Crystal  Symmetry  System  experiment  Theory  Remark  ω_max(Γ) [cm⁻¹]
WMoC  P3m1  -  -  PET-OMat-S (machine-learned potential)  without LO-TO splitting  616
delafossite copper aluminum dioxide  R-3m  biaxially strained by -2% in the (0001) plane  unstrained CuAlO2 (delafossite 3R, R-3m): highest zone-centre phonon 773 cm⁻¹ (powder, 300 K, Raman spectroscopy)  PBEsol  without LO-TO splitting  766
B1 caesium chloride  -  -  CsCl (Pm-3m): highest zone-centre phonon 101 cm⁻¹ (film, far-infrared transmission)  PET-OMAD-S (machine-learned potential)  without LO-TO splitting  96
HfZrBSi  P4/mmm  -  -  MACE-MPA-0 (machine-learned potential)  without LO-TO splitting  406